First-principles data

crystal	symmetry	system	experiment	method	result
Na6SiWO8	P2	-	-	PBEsol	unit-cell edge length a 5.274 Å; unit-cell edge length b 6.627 Å; c 5.619 Å; theoretical density 4.232 g/cm³; mean nearest-neighbour (NN) spacing 1.952 Å; ∠(a, c) of the conventional cell 107.3 deg
WSbF	P-6m2, no. 187	under 1 GPa pressure	-	rev-vdW-DF2	unit-cell edge length a 3.013 Å; c 13.46 Å; theoretical density 10.19 g/cm³; mean nearest-neighbour (NN) spacing 2.590 Å; ⟨d⟩ from the Sb site to its 9 NNs 2.957 Å
BiTlS2	R-3m, no. 166	under 4 GPa pressure	BiTlS2 (R-3m) at ambient pressure: a = 4.104, c = 21.93 Å (X-ray diffraction)	r2SCAN	unit-cell edge length a 4.032 Å; c 21.60 Å; theoretical density 7.819 g/cm³; mean nearest-neighbour (NN) spacing 2.878 Å; shortest Tl–neighbor distance in the first coordination shell 3.091 Å; longest Tl–neighbour distance in the first coordination sphere 3.091 Å
Ga9Ru5Gd2	I4/mmm, no. 139	-	-	PBE+U	unit-cell edge length a 6.198 Å; c 13.59 Å
Al5CuCo	Cm, no. 8	(010) in-plane biaxial strain of -1%	-	PBEsol	unit-cell edge length a 8.685 Å; unit-cell edge length b 2.829 Å; c 7.951 Å; theoretical density 4.381 g/cm³; mean nearest-neighbour (NN) spacing 2.527 Å; shortest Al–neighbor distance in the first coordination shell 2.475 Å
hcp La	-	(0001) in-plane biaxial strain of -0.8%	unstrained La (α-La type, P63/mmc): density = 6.15 g/cm³ (298 K)	PBEsol	unit-cell edge length a 3.637 Å; c 5.964 Å; theoretical density 6.752 g/cm³; mean nearest-neighbour (NN) spacing 3.637 Å; shortest La–neighbor distance in the first coordination shell 3.637 Å; longest La–neighbour distance in the first coordination sphere 3.647 Å
tetragonal LaC2	I4/mmm, no. 139	ε_[001] = +1.6%, uniaxial	unstrained LaC2 (C11 type, tetragonal, I4/mmm): density = 5.3 g/cm³; unstrained LaC2 (I4/mmm): a = 3.934, c = 6.572 Å (diffraction)	PBEsol	unit-cell edge length a 3.882 Å; c 6.633 Å; theoretical density 5.413 g/cm³; mean nearest-neighbour (NN) spacing 1.755 Å; shortest C–neighbor distance in the first coordination shell 1.298 Å; longest C–neighbour distance in the first coordination sphere 1.298 Å
SnGeSiO6	P2	-	-	PBE	unit-cell edge length a 5.419 Å; unit-cell edge length b 6.055 Å; c 5.548 Å; theoretical density 3.272 g/cm³; mean nearest-neighbour (NN) spacing 1.711 Å; ∠(a, c) of the conventional cell 118.4 deg
WTe2	-	sheet	-	LDA	unit-cell edge length a 3.471 Å; mean nearest-neighbour (NN) spacing 2.695 Å; thickness between the outermost atoms 3.604 Å
SnMgO2	P4mm, no. 99	-	-	PBE+D3(BJ)	unit-cell edge length a 3.855 Å; c 4.589 Å; theoretical density 4.263 g/cm³; mean nearest-neighbour (NN) spacing 2.054 Å
Pr2TiAlO6	R-3	+1% uniaxial strain along [0001]	-	PBE	unit-cell edge length a 5.467 Å; c 13.41 Å; theoretical density 6.499 g/cm³; mean nearest-neighbour (NN) spacing 2.033 Å; shortest Pr–neighbor distance in the first coordination shell 2.474 Å; longest Pr–neighbour distance in the first coordination sphere 2.474 Å
KAsO3	Fd-3m	at 8 GPa	-	PBE	unit-cell edge length a 9.885 Å; theoretical density 4.456 g/cm³; mean nearest-neighbour (NN) spacing 2.002 Å; shortest As–neighbor distance in the first coordination shell 1.879 Å; longest As–neighbour distance in the first coordination sphere 1.879 Å; change in cell volume -5.727 %
NbTaCN	R3m, no. 160	(0001) in-plane biaxial strain of -1%	-	PBEsol	unit-cell edge length a 3.094 Å; c 15.50 Å; theoretical density 11.63 g/cm³; mean nearest-neighbour (NN) spacing 2.171 Å; shortest Ta–neighbor distance in the first coordination shell 2.146 Å; longest Ta–neighbour distance in the first coordination sphere 2.233 Å
B6N5P	Cm	-	-	r2SCAN	unit-cell edge length a 9.991 Å; unit-cell edge length b 2.656 Å; c 6.421 Å; theoretical density 3.367 g/cm³; mean nearest-neighbour (NN) spacing 1.598 Å; ∠(a, c) of the conventional cell 106.2 deg
Ga3In2Sb5	I-4m2, no. 119	(001) in-plane biaxial strain of +2.4%	-	PBEsol	unit-cell edge length a 4.541 Å; c 30.56 Å; theoretical density 5.520 g/cm³; mean nearest-neighbour (NN) spacing 2.725 Å; shortest Sb–neighbor distance in the first coordination shell 2.689 Å; longest Sb–neighbour distance in the first coordination sphere 2.810 Å
ZnS	P6_3mc, no. 186	initial symmetry P63mc	a = 3.82, c = 50.08 Å (16-layer polytype, diffraction); ZnS (phase not stated): density = 3980 kg/m³ (298 K)	PBEsol	unit-cell edge length a 3.789 Å; c 49.52 Å; theoretical density 4.206 g/cm³; mean nearest-neighbour (NN) spacing 2.320 Å; shortest Zn nearest-neighbor distance 2.319 Å
Sn2AgAuLi2	P-6m2, no. 187	(0001) in-plane biaxial strain of +1%	-	LDA	unit-cell edge length a 4.679 Å; c 5.906 Å; theoretical density 8.246 g/cm³; mean nearest-neighbour (NN) spacing 2.780 Å; shortest Sn–neighbor distance in the first coordination shell 2.701 Å; longest Sn–neighbour distance in the first coordination sphere 3.083 Å
rhombohedral TiCdO3	-	-	a = 5.248, c = 14.906 Å (ilmenite, low-temperature form), density = 5.8 g/cm³ (ilmenite)	PBEsol	unit-cell edge length a 5.242 Å; c 14.85 Å; theoretical density 5.873 g/cm³; mean nearest-neighbour (NN) spacing 1.950 Å; shortest Cd nearest-neighbor distance 2.219 Å
AlBNSb	Pmm2, no. 25	-	-	PBEsol	unit-cell edge length a 2.767 Å; unit-cell edge length b 3.780 Å; c 5.517 Å; theoretical density 4.996 g/cm³; mean nearest-neighbour (NN) spacing 1.887 Å
Ag9InSnBi	Amm2	-0.75% uniaxial strain along [100]	-	PBEsol	unit-cell edge length a 4.149 Å; unit-cell edge length b 5.999 Å; c 17.85 Å; theoretical density 10.56 g/cm³; mean nearest-neighbour (NN) spacing 2.908 Å; shortest Ag–neighbor distance in the first coordination shell 2.881 Å
Sn8Ga8Mn7Zr6	I4/mmm, no. 139	-	-	PBE	unit-cell edge length a 9.105 Å; c 13.18 Å
AlNi3Fe3Sb	Amm2, no. 38	(001) in-plane biaxial strain of +1.5%	-	PBEsol	unit-cell edge length a 4.182 Å; unit-cell edge length b 5.198 Å; c 8.989 Å; theoretical density 8.368 g/cm³; mean nearest-neighbour (NN) spacing 2.485 Å; shortest Al–neighbor distance in the first coordination shell 2.549 Å
Cd7S6Se	R3m, no. 160	(0001) in-plane biaxial strain of -0.5%	-	PBE	unit-cell edge length a 4.199 Å; c 72.73 Å; theoretical density 4.746 g/cm³; mean nearest-neighbour (NN) spacing 2.572 Å; shortest Cd–neighbor distance in the first coordination shell 2.560 Å; longest Cd–neighbour distance in the first coordination sphere 2.676 Å
AlBN2	P3m1, no. 156	-	-	PBE+D3(BJ)	unit-cell edge length a 2.864 Å; theoretical density 2.255 g/cm³; mean nearest-neighbour (NN) spacing 1.656 Å
NiFe3P4	Pm, no. 6	-	-	PBEsol	unit-cell edge length a 4.987 Å; unit-cell edge length b 3.211 Å; c 5.573 Å; theoretical density 6.514 g/cm³; mean nearest-neighbour (NN) spacing 2.198 Å; ∠(a, c) of the conventional cell 90.30 deg
AlSrGeH	P3m1, no. 156	-	a = 4.244 Å (powder diffraction)	PBEsol	unit-cell edge length a 4.231 Å; c 4.842 Å; theoretical density 4.163 g/cm³; mean nearest-neighbour (NN) spacing 2.122 Å
BaSnF6	R-3	+0.75% biaxial strain in the (0001) plane	unstrained BaSnF6 (KOsF6 type, R-3): a = 7.428, c = 7.418 Å	r2SCAN	unit-cell edge length a 7.441 Å; c 7.366 Å; theoretical density 5.218 g/cm³; mean nearest-neighbour (NN) spacing 2.086 Å; shortest Ba–neighbor distance in the first coordination shell 2.808 Å; longest Ba–neighbour distance in the first coordination sphere 2.908 Å
AlInScN3	P3m1, no. 156	ε_[1-100] = -1.5%, uniaxial	-	LDA	unit-cell edge length a 3.068 Å; c 7.572 Å; theoretical density 6.095 g/cm³; mean nearest-neighbour (NN) spacing 2.128 Å; shortest N–neighbor distance in the first coordination shell 2.059 Å; longest N–neighbour distance in the first coordination sphere 2.293 Å
Cd3Se3O10	P2_1, no. 4	(010) in-plane biaxial strain of -1.5%	Cd3Se3O10 (P21): a = 8.303, b = 5.338, c = 10.848 Å (diffraction, on the paper's own axes)	PBEsol	unit-cell edge length a 8.266 Å; unit-cell edge length b 5.437 Å; c 10.58 Å; theoretical density 5.413 g/cm³; mean nearest-neighbour (NN) spacing 1.798 Å; shortest O–neighbor distance in the first coordination shell 1.655 Å
ZnMgCl4	C2/m, no. 12	(100) in-plane biaxial strain of -0.8%	-	PBE+D3(BJ)	unit-cell edge length a 11.97 Å; unit-cell edge length b 3.560 Å; c 6.161 Å; theoretical density 2.971 g/cm³; mean nearest-neighbour (NN) spacing 2.473 Å; shortest Cl–neighbor distance in the first coordination shell 2.469 Å
GeSiC2	P3m1	P3m1 order with 25% unlike pairs	-	PBEsol	unit-cell edge length a 3.159 Å; c 10.36 Å; theoretical density 4.629 g/cm³; mean nearest-neighbour (NN) spacing 1.917 Å
AlGa3AsSb3	R3m, no. 160	(0001) in-plane biaxial strain of +1.5%	-	PBEsol	unit-cell edge length a 4.315 Å; c 41.27 Å; theoretical density 5.063 g/cm³; mean nearest-neighbour (NN) spacing 2.592 Å; shortest Ga–neighbor distance in the first coordination shell 2.471 Å; longest Ga–neighbour distance in the first coordination sphere 2.644 Å